1. trigonal Ni2Ge3 [P-3m1], (10-10) surface, film thickness 7.0 Å: WC E_vac − E_F 4.38 eV
2. WTe2, sheet: GGA-PBEsol E_vac − E_F 3.72 eV
3. aluminium, (111) surface, film thickness 9.2 Å: WC E_vac − E_F 4.08 eV [experiment: work function = 4.24 eV ((111) face, clean surface)]
4. orthorhombic Ta2NbCN2 [Amm2], (010) surface, film thickness 4.6 Å: GGA-PBEsol E_vac − E_F 4.45 eV
5. NbMn, (010) film, about 11 Å thick ({110} on the underlying cubic axes), with Cr for the outermost Mn: GGA-PBEsol E_vac − E_F 4.65 eV
6. hexagonal copper monoselenide [P6_3/mmc], (10-10) surface, film thickness 13.4 Å: GGA-PBEsol E_vac − E_F 5.58 eV
7. cubic FeCo3 [Pm-3m], (111) surface, film thickness 8.0 Å: r²SCAN E_vac − E_F 5.16 eV
8. orthorhombic ordered Zr0.5Ti0.5Si2 [F222], (110) surface, film thickness 6.4 Å: r²SCAN E_vac − E_F 3.98 eV
9. nickel dibromide, Te on the Br site in a sheet, substituted fraction x = 1/24: GGA-PBEsol (remark: doubtful) E_vac − E_F 5.20 eV
10. monoclinic Pt3Ge [C2/m], (010) surface, film thickness 3.9 Å: GGA-PBE E_vac − E_F 5.20 eV
11. CsCl-type ruthenium monosilicide, (110) surface, film thickness 10.4 Å: GGA-PBE E_vac − E_F 4.90 eV
12. monoclinic nickel monoaluminide [C2/m], (100) surface, film thickness 21.4 Å: r²SCAN E_vac − E_F 4.54 eV [experiment: NiAl (CsCl structure (B2), Pm-3m): work function = 4.81 eV ((110) face, photoemission low-energy cutoff)]
13. W2Mo [Fmmm], (001) surface, 6.7 Å film: r²SCAN E_vac − E_F 4.90 eV
14. nickel thiogallate, neutral vacancy on the Ni sublattice in a sheet, 28-atom simulation cell: GGA-PBE E_vac − E_F 4.86 eV
15. carbon, substitutional N atom in a sheet, substituted fraction x = 1/32: HSE (remark: doubtful) E_vac − E_F 3.46 eV
16. B2 AuZn, (110) surface, film thickness 11.2 Å: GGA-PBE E_vac − E_F 4.84 eV